Simulation summary

Within WC, rhombohedral cobalt palladium silicide Co3PdSi4 (space group R3, no. 146) ((10-10) plane strained biaxially by +1%) is found to have a density of states within about 0.2 eV of the Fermi level of 0.431 states/eV per atom, an energy relative to the unstrained cell of 2.691 meV/atom and a mean in-plane stress, positive in tension of 3.556 GPa.
Within PBEsol, Si2GeSn (space group P3m1) (-4.5% biaxial strain in the (0001) plane, other dimensions held) is found to have a density of states within about 0.2 eV of the Fermi level of 0.274 states/eV per atom, an energy relative to the unstrained cell of 51.19 meV/atom and a mean in-plane stress, positive in tension of -8.292 GPa.
Within LDA, a sheet of HfSnSe2Te2 (keeping the HfTiSe2Te2 lattice) (remark: doubtful) is found to have a work function of 5.30 eV.
orthorhombic ordered Sn0.5Si0.5O2 (space group Cmmm, no. 65) (under +4.5% shear between [001] and [010]) was studied in r²SCAN (remark: without LO-TO splitting), where its highest zone-center phonon frequency equals 859 cm-1.
Within LDA, orthorhombic cadmium zinc selenide Cd2ZnSe3 (space group Imm2, no. 44) is found to have an elastic Debye temperature of 214.6 K.
Within r²SCAN, hexagonal yttrium scandium oxide YScO3 (space group P63/mmc, no. 194) is found to have a density of 4.449 g/cm³, a mean distance to the nearest neighbour of 2.109 Å, a lattice constant a of 3.570 Å, a lattice constant c of 12.30 Å and a shortest distance from Sc to another atom of 2.061 Å. In the lab, YScO3 (perovskite, Pnma) shows a density of 4.931 g/cm³ (from unit-cell volume).
Within PBEsol, tetragonal Fe-Co-Ni compound Fe6CoNi5 (space group P4/mmm, no. 123) is found to have a volume of 10.8 Å³/atom.
Within PBE+D3(BJ), hexagonal ZnGeN2 (space group P-6m2, no. 187) is found to have a volume of 12.9 Å³/atom. Measurements on ZnGeN2 (Pna21) find a volume of 11.40 Å³/atom (diffraction).
Within PET-OMat-S (machine-learned potential), rhombohedral In7PAs6 (space group R3, no. 146) ((11-20) plane strained biaxially by -1.5%) is found to have an energy relative to the unstrained cell of 4.004 meV/atom and a mean in-plane stress, positive in tension of -1.492 GPa.
rhombohedral scandium bismuth ruthenium oxide Sc2BiRuO6 (space group R3, no. 146) was studied in MACE-MPA-0 (machine-learned potential) (remark: without LO-TO splitting), where its highest zone-center phonon frequency equals 548 cm-1.
β-Y2Si2O7 (space group C2/m, no. 12) was studied in PBE0@PBE, where its calculated band gap equals 7.36 eV.
Within r²SCAN+D4, δ-MgB2H8 ((100) plane strained biaxially by -0.5%) is found to have a mean electron effective mass of 0.59 m_e.
trigonal ordered Sn0.5Ge0.5Pb2 (space group P3m1, no. 156) (at 1 GPa) was studied in MS2, where its density of states within about 0.2 eV of the Fermi level equals 0.211 states/eV per atom.
Within rigid-ion Morse (force field), orthorhombic lithium aluminum zirconium oxide LiAlZr2O6 (space group Pmm2, no. 25) is found to have a lowest optical phonon at the zone centre (negative if imaginary) of -295.4 cm⁻¹.
Within HSE06, tetragonal BaTiO3 (space group P4mm) (-3% uniaxial strain along [001]) is found to have a calculated band gap of 3.20 eV. Experimentally, unstrained BaTiO3 (perovskite, P4mm) has a band gap of 3.3 eV (approximate).
Within PET-OMAD-S (machine-learned potential), orthorhombic GaAlNP (space group Pmm2, no. 25) (+1.5% uniaxial deformation along [100]) is found to have an energy relative to the unstrained cell of 2.380 meV/atom and a uniaxial stress, positive in tension of 3.302 GPa.
Within PET-OMat-S (machine-learned potential), hexagonal zinc yttrium tin sulfide ZnY2SnS6 (space group P-6m2, no. 187) (remark: without LO-TO splitting) is found to have a highest zone-center phonon frequency of 343 cm-1.
Within GFN1-xTB (tight binding), rhombohedral molybdenum calcium sulfide Mo6CaS8 (space group R-3, no. 148) (-1.6% uniaxial deformation along [0001]) is found to have a volume of 17.6 Å³/atom.
Within LDA, FeCoPtNi (space group Pmmm) (+1.5% shear strain between [010] and [100]) is found to have a net magnetic moment of 1.32 μB/atom. Experiment gives unstrained Fe0.25Co0.25Ni0.25Pt0.25 (alloy, Fm-3m) a saturation moment per atom of 1.464 μB (magnetization isotherm at 50 K).
monoclinic copper zinc oxide CuZnO2 (space group C2/m, no. 12) was studied in r²SCAN, where its formation energy equals -1.01 eV/atom.
SnPtSe4 (space group P2/m) (+1% biaxial strain in the (100) plane, other dimensions held) was studied in rev-vdW-DF2, where its calculated band gap equals 0.00 eV.
Within LDA, orthorhombic ordered Zr0.25Hf0.75O2 (space group Cmmm, no. 65) (under +1.8% shear between [001] and [100]) is found to have a hole mass (harmonic mean over directions) of 2.268 m_e.
monoclinic calcium zirconium palladium phosphide CaZrPd4P4 (space group C2/m, no. 12) ((100) plane strained biaxially by -0.5%) was studied in LAK, where its density of states within about 0.2 eV of the Fermi level equals 0.301 states/eV per atom.
Within PBEsol, Ta4CrC5 (space group R-3m) is found to have a lattice constant a of 3.125 Å, a lattice constant c of 37.22 Å, a density of 13.23 g/cm³, a mean distance to the nearest neighbour of 2.175 Å, a shortest distance from C to its first shell of neighbours of 2.103 Å and a longest distance from C to its first shell of neighbours of 2.233 Å.
hexagonal aluminum gallium nitride AlGa5N6 (space group P-6m2, no. 187) was studied in PBE+D3(BJ) (remark: without LO-TO splitting), where its highest zone-center phonon frequency equals 784 cm-1.
Within PET-MAD-S 1.6 (machine-learned potential), cubic CoGe (at 8 GPa) (remark: without LO-TO splitting) is found to have a highest zone-center phonon frequency of 319 cm-1.
Within PET-MAD-S 1.6+D3(BJ) (machine-learned potential), monoclinic ordered MoS1.5Se0.5 (space group P2/m, no. 10) is found to have a formation energy of -0.99 eV/atom.
tetragonal barium lead tin oxide BaPbSn2O6 (space group P4/mmm, no. 123) was studied in LAK (remark: doubtful), where its hole mass (harmonic mean over directions) equals 1.458 m_e.
rhombohedral titanium aluminum oxide TiAlO3 (space group R3c, no. 161) was studied in LDA, where its net magnetic moment equals 0.20 μB/atom.
HfCd2 (space group P63/mmc) was studied in SevenNet-l3i5 (machine-learned potential) (remark: without LO-TO splitting), where its highest zone-center phonon frequency equals 247 cm-1.
hexagonal molybdenum rhenium sulfide Mo3ReS8 (space group P-6m2, no. 187) (under biaxial strain of +2% in the (0001) plane, other dimensions fixed) was studied in PBE+D3(BJ), where its energy relative to the unstrained cell equals 7.408 meV/atom and its mean in-plane stress, positive in tension equals 3.909 GPa.
hexagonal WSeTe (space group P63mc, no. 186) ((0001) plane strained biaxially by -1.5%) was studied in PBE+D3(BJ), where its volume equals 21.4 Å³/atom.